DFT results

At the r2SCAN meta-GGA level, GaBPSb (I212121) shows a minimum optical phonon frequency ω_min at the Γ point (imaginary modes negative) of 100.1 cm^-1.
At the r2SCAN meta-GGA level, CaY2Ag2Au (I4mm, No. 107) shows a formation enthalpy of -0.53 eV atom⁻¹.
According to DFT (PBEsol), Hg3MgS4 (P-43m) has a m_h* (harmonic average over directions) of 0.156 m_e, an isotropic shear modulus μ (Hill approximation) of 16.05 GPa, an E_Hill of 44.16 GPa, a single-crystal elastic constant C11 of 70.91 GPa and a single-crystal elastic constant C12 of 53.51 GPa.
According to r2SCAN meta-GGA, MgHgZn2S4 (I-42m) (remark: without LO-TO splitting) has a top zone-centre optical mode of 375 cm^-1.
At the vdW-DF3-opt1 level, HfTi3C2As2 (P3m1, No. 156) shows a calculated E_g of 0.00 eV.
In the lab, unstrained TiO2 (anatase, I41/amd) shows a smallest direct gap of 3.5 eV. At the DD-r2SCANH level, TiO2 (C2/m, No. 12) (in the unit cell of ZrO2) shows a calculated smallest valence-to-conduction band gap at the same k-point of 3.905 eV.
According to DFT-LDA, BeAg2TiS4 (I-42m, No. 121) has a bulk elastic modulus of 85 GPa.
According to r2SCAN meta-GGA, RuB (P63/mmc) has a resistivity–mean free path product in the basal plane of 8.072 10⁻¹⁶ Ω m², a ρ_0λ along c of 45.65 10⁻¹⁶ Ω m² and an E − E(P-6m2) of 68.70 meV/atom.
According to DFT (PBEsol), CsZnAgSe2 (Cmme, No. 67) has an electron band mass of 0.25 m_e.
As measured, unstrained TaNO (P21/c) has a highest zone-centre phonon of 835 cm⁻¹ (powder, Raman at ambient conditions). According to r2SCAN meta-GGA, TaNO (C2/m) (-4.5% uniaxial strain along [001]) (remark: without LO-TO splitting) has a top zone-centre optical mode of 975 cm^-1.
According to r2SCAN+SOC, Cu2Ni (Cmcm, No. 63) (in the unit cell of Cu2Al) has a N(E) within ~0.2 eV of E_F of 0.543 states/eV per atom.
According to r2SCAN meta-GGA, RuCu3Al4 (Cmmm, No. 65) has an a-axis length of 5.800 Å, a lattice parameter b of 11.86 Å, a c lattice constant of 3.018 Å, a mass per unit volume of 6.391 g/cc and a mean nearest-neighbour distance of 2.558 Å.
At the N12 level, MgHgS2 (R-3m, No. 166) shows an electron band mass of 0.29 m_e.
At the LC-ωPBE level, Rb4Br3I (Cmmm, No. 65) shows a V/N of 44.2 Å³ per atom.
According to DFT (PBEsol), Mo2Ru (Cmme, No. 67) has a V/N of 14.8 Å³ per atom.
At the PET-MAD-S 1.6 (machine-learned potential) level, ZnCu6Si (P-6m2) shows an isotropic shear modulus μ (Hill approximation) of 61.85 GPa, an E_Hill of 161.3 GPa, a single-crystal elastic constant C11 of 222.1 GPa, a single-crystal elastic constant C12 of 108.2 GPa, a single-crystal elastic constant C13 of 79.63 GPa and a single-crystal elastic constant C33 of 255.6 GPa.
According to optB88-vdW, Ba2SeH2 (I4/mmm, No. 139) has a V/N of 24.9 Å³ per atom.
According to r2SCAN meta-GGA, B2PN (I-42d, No. 122) has a polycrystalline transverse sound velocity of 8.575 km s⁻¹ and a Debye temperature derived from elastic moduli of 1366 K.
According to DFT (PBEsol), InAl2N3 (P3m1, No. 156) (+2.25% (10-10) biaxial strain) has a calculated smallest valence-to-conduction band gap at the same k-point of 0.736 eV.
According to MACE-MPA-0 (machine-learned potential), Ga5As2Sb3 (R-3m, No. 166) (in the unit cell of In5As2Sb3) (remark: without LO-TO splitting) has a top zone-centre optical mode of 132 cm^-1.
According to PBEsol+DMFT, Mn5Ni (P-62m, No. 189) has a calculated E_g of 0.00 eV.
According to DFT-LDA, NaSrGaF6 (P312) has a V/N of 13.8 Å³ per atom.
At the DFT (PBEsol) level, MnWF6 (R-3) shows a minimum optical phonon frequency ω_min at the Γ point (imaginary modes negative) of 50.73 cm^-1.
At the GFN1-xTB (tight binding) level, Ge3Si5 (R3m, No. 160) shows a V/N of 22.8 Å³ per atom.
At the DFT-LDA level, MgPd2Cu (Fm-3m, No. 225) shows a bulk elastic modulus of 157 GPa.
According to optB86b-vdW, AgCu (P4/nmm, No. 129) has a V/N of 14.4 Å³ per atom.
According to r2SCAN meta-GGA, NbWMo2 (P4/mmm, No. 123) has a resistivity–mean free path product in the basal plane of 8.149 10⁻¹⁶ Ω m² and a ρ_0λ along c of 8.194 10⁻¹⁶ Ω m².
At the DFT (PBEsol) level, PNO (P-4, No. 81) shows a minimum optical phonon frequency ω_min at the Γ point (imaginary modes negative) of 79.66 cm^-1, a lattice thermal conductivity at 300 K, averaged over x, y and z of 32.14 W m-1 K-1, an in-plane (⊥ c) lattice thermal conductivity at 300 K of 35.75 W m-1 K-1, a κ_L along the c axis at 300 K of 24.93 W m-1 K-1 and an average lattice thermal conductivity of the isotopically pure crystal at 300 K of 32.17 W m-1 K-1.
In the lab, unstrained PbSe (Fm-3m) shows a zone-centre TO phonon of 44 cm⁻¹ (300 K). According to vdW-DF-cx, rock-salt PbSe (Fm-3m) (-1% biaxial strain in the (110) plane) (remark: without LO-TO splitting) has a top zone-centre optical mode of 74 cm^-1.
According to PBEsol+DMFT, FeNi3Al4 (P4/mmm, No. 123) has a largest long-lived d-shell local moment in the paramagnetic state of 0.322 μ_B, a max. instantaneous d moment of 1.631 μ_B and a ratio of the quasiparticle effective mass to the band mass of 1.310.
At the HSE06 hybrid DFT level, Pb4HgS5 (I4, No. 79) shows a calculated E_g of 1.05 eV.
At the r2SCAN meta-GGA level, Cs2NaInI4 (P2/m, No. 10) shows a minimum optical phonon frequency ω_min at the Γ point (imaginary modes negative) of 18.92 cm^-1, an average high-frequency dielectric constant of 3.395 and a direction-averaged n(0) of 1.843.